Mg9NiAu6 [Pm-3m] was studied in r²SCAN, where its B0 equals 85 GPa.
Within r²SCAN, cubic antiperovskite INa₃O is found to have a B0 of 34 GPa.
GeB2O4 [Pna21] was studied in r²SCAN, where its B0 equals 108 GPa.
CaCdHfS₄ [No. 91] was studied in r²SCAN, where its B0 equals 68 GPa.
Experiment gives Cu2S4SnZn (ordered kesterite, I-4) a bulk modulus of 74 GPa (300 K, high-pressure powder XRD). stannite Cu₂S₄SnZn was studied in r2SCAN+rVV10, where its B0 equals 81 GPa.
P₄S₁₃V₂ [No. 2] was studied in r2SCAN+rVV10, where its B0 equals 18 GPa.
Ag₅In₁₆Ni₈Zn [No. 156] was studied in r²SCAN, where its B0 equals 97 GPa.
Within r²SCAN, BaSr8CaSi4Se8 [P21/m] is found to have a B0 of 41 GPa.
As measured, Zr3N4 (I-43d) has a bulk modulus of 213 GPa (equation of state). Within r²SCAN, Zr3N4 [Cmmm] is found to have a B0 of 197 GPa.
Within r²SCAN, M-type LuO₄Ta [No. 15] is found to have a B0 of 174 GPa.
F₂₀MgMo₃ [No. 14] was studied in r2SCAN+U+rVV10, where its B0 equals 15 GPa.
Within r2SCAN+rVV10, Ga2Al7As9 [P63cm] is found to have a B0 of 77 GPa.